Calculated properties

r2SCAN run on RbAuO2 in Cmcm finished: cell volume per atom = 22 A^3/atom; vs expt.: volume 20.89 Å³/atom (diffraction)
r2SCAN+rVV10 with independent particles and HSE06's gap, where absorption reaches 1 per μm run on RbScSe4 in P4/nbm (remark: by direct transitions alone, 1.38 eV above the indirect gap) finished: photon energy at which the absorption coefficient reaches 1 μm⁻¹ = 2.30 eV
r2SCAN run on cubic Li3Cu in Fm-3m finished: mass per unit volume = 2.32 g/cm3, energy relative to competing phases = 77 meV atom⁻¹, cohesive energy of the solid = 2.10 eV/atom, DOS at EF = 0.35 per eV per atom
HSE06 run on triclinic S3O8 in P1 finished: computed lowest direct bandgap = 5.05 eV
Boltzmann equation in PET-OMAD, on a structure that the potential relaxed and DFT didn't run on monoclinic CaCo2O4 in P2/m, temperature: 300 finished: mean lattice thermal conductivity κL at 300 K (BTE, machine learning potential) = 21.33 W/m·K, lattice contribution to the thermal conductivity at 300 K, maximum over all directions (Boltzmann transport, machine-learnt potential) = 31.37 W/m·K, smallest principal value of the MLIP-based BTE lattice thermal conductivity tensor at 300 K = 9.27 W/m·K, lattice thermal conductivity anisotropy ratio κ_max/κ_min at 300 K (BTE, machine-learned potential) = 3.38, isotropic average of κl at 300 K in the absence of isotopic disorder (MLFF-based Boltzmann transport calculation) = 21.55 W/m·K, average phonon linewidth-to-frequency ratio at 300 K from the Boltzmann transport equation with a machine-learned interatomic potential = 0.9 %
r2SCAN run on half-Heusler ScNiBi in F-43m finished: mass per unit volume = 8.67 g/cm3, energy relative to competing phases = -142 meV atom⁻¹, cohesive energy of the solid = 4.36 eV/atom
r2SCAN run on Pd6Be in I222 finished: E_f = -0.1 eV/atom
PBEsol, harmonic run on tetragonal TlCuBe2Te4 in I-4 finished: lowest zone-centre optic phonon wavenumber calculated with PBEsol (negative when imaginary) = 50 cm-1, ω_max(Γ) (PBEsol, no NAC) = 486 cm-1, lowest cell-doubling zone-boundary phonon frequency from PBEsol (imaginary frequencies given as negative) = 37 cm-1, largest imaginary phonon frequency from PBEsol (shown as negative, 0 if none) = 0 cm-1, PBEsol wavenumber of the highest phonon mode = 490 cm-1, ⟨ωph⟩ from PBEsol = 188 cm-1